{"formula": "Al5In3Ga2As10", "sg": "Pm", "xc": "r²SCAN", "density [g/cm³]": 4.656, "mean distance to the nearest neighbour [Å]": 2.476, "lattice constant a [Å]": 7.098, "lattice constant b [Å]": 4.108, "lattice constant c [Å]": 16.90, "β of the conventional cell [°]": 98.02}
{"formula": "InGaSe2", "sg": "R3m", "case": "nanosheet, 3L", "xc": "PBE+D3", "remark": "doubtful", "ionization energy [eV]": 5.16}
{"formula": "PtCoO2 delafossite (11-20)", "case": "slab thickness = 7.1 Å", "xc": "WC", "work function [eV]": 4.59}
{"formula": "In2NP (11-20)", "sg": "P3m1", "case": "slab thickness = 5.7 Å", "xc": "PBEsol+D3(BJ)", "electron affinity [eV]": 4.56}
{"formula": "lanthanum nickel borocarbide (LaNi2B2C)", "sg": "I4/mmm", "case": "(100) surface, slab thickness = 7.6 Å", "xc": "GGA-PBE", "density of states within about 0.2 eV of the Fermi level [states/eV per atom]": 0.396}
{"formula": "SnGeSi4", "sg": "P-1", "xc": "r²SCAN", "remark": "doubtful: it includes the strain energy of another functional's geometry", "energy of mixing from GeSi2 and SnSi2 in the C2/m structure [meV/atom]": 4.004}
{"formula": "LaMnSi", "sg": "P4/nmm", "case": "(100) surface, 10.0 Å film", "xc": "GGA-PBEsol", "mean distance to the nearest neighbour [Å]": 2.495, "distance between the film's outermost nuclei [Å]": 8.269, "shortest distance between two atoms [Å]": 2.305}
{"formula": "TaTiMo10", "sg": "I4/mmm", "xc": "MACE-MPA-0 (machine-learned potential)", "bulk modulus [GPa]": 285}
{"formula": "SnSi5", "sg": "P2/m", "xc": "MACE-MPA-0 (machine-learned potential)", "transverse speed of sound in a polycrystal [km/s]": 3.450, "elastic Debye temperature [K]": 404.9}
{"formula": "CdTl4As4Se", "sg": "R3m", "xc": "r²SCAN", "remark": "doubtful: it includes the strain energy of another functional's geometry", "formation energy [eV/atom]": -0.08}
{"formula": "Cd3SSe2", "sg": "Cm", "case": "neutral S vacancy (site 2 of 2), pure-element reservoirs, 24-atom supercell", "xc": "PET-OMat-S (machine-learned potential)", "formation energy [eV]": 2.63}
{"formula": "KYS2", "sg": "R-3m", "xc": "PET-MAD-S 1.6 (machine-learned potential)", "volume [Å³/atom]": 25.9, "experiment": "volume = 25.54 Å³/atom (293 K, diffraction)"}
{"formula": "AgCu2Sn", "sg": "Pmn21", "case": "(100) surface, 6.7 Å film", "xc": "revPBE", "calculated band gap [eV]": 0.00}
{"formula": "silver aluminium telluride (AgAlTe2)", "sg": "P3m1", "xc": "PET-MAD-S 1.6 (machine-learned potential)", "elastic constant C44 [GPa]": 5.20, "Poisson's ratio (Hill average)": 0.401, "longitudinal speed of sound in a polycrystal [km/s]": 3.279, "transverse speed of sound in a polycrystal [km/s]": 1.332, "elastic Debye temperature [K]": 142.6}
{"formula": "NaNbO3", "sg": "C2/c", "xc": "r²SCAN", "highest zone-centre vibration of the computed cell [cm⁻¹]": 789.0}
{"formula": "TaSnS2", "sg": "P63/mmc", "case": "neutral Ta vacancy, pure-element reservoirs, 32-atom supercell", "xc": "PW91", "remark": "doubtful: it includes the strain energy of another functional's geometry", "formation energy [eV]": 4.49}
{"formula": "Ta3WN4", "sg": "Imm2", "xc": "MACE-MPA-0 (machine-learned potential)", "bulk modulus [GPa]": 355}
{"formula": "RuCoNiCu (100)", "sg": "I-4m2", "case": "slab thickness = 7.1 Å", "xc": "r²SCAN", "remark": "doubtful: it includes the strain energy of another functional's geometry", "surface energy [J/m2]": 2.52}
{"formula": "cubic gallium antimonide", "case": "Si replacing Ga, 12.5% Si-doped", "xc": "GGA-PBE", "lattice constant a [Å]": 6.232, "mean distance from the doped site to its 4 nearest neighbours [Å]": 2.695, "change in volume per atom [%]": 0.822}
{"formula": "Cd2SeS", "sg": "Pmn21", "case": "(100) surface, 8.6 Å film", "xc": "PET-MAD-S 1.6+D3(BJ) (machine-learned potential)", "surface energy [J/m2]": 0.51}
{"formula": "MoGeSi (010)", "sg": "Fdd2", "case": "slab thickness = 11.0 Å", "xc": "r²SCAN", "mean distance to the nearest neighbour [Å]": 2.497, "distance between the film's outermost nuclei [Å]": 9.220, "shortest distance between two atoms [Å]": 2.417}
{"formula": "Al4PAs3", "sg": "Pm", "xc": "RPBE", "volume [Å³/atom]": 23.3}
{"formula": "ferroelectric LiTaO3", "sg": "R3c", "case": "neutral Li-on-Ta antisite, 40-atom cell, from the pure elements", "xc": "MACE-MPA-0+D3(BJ) (machine-learned potential)", "formation energy [eV]": 12.72}
{"formula": "Sn2Ge6SeS7", "sg": "Cm", "xc": "rev-vdW-DF2", "mean electron effective mass [m_e]": 0.24}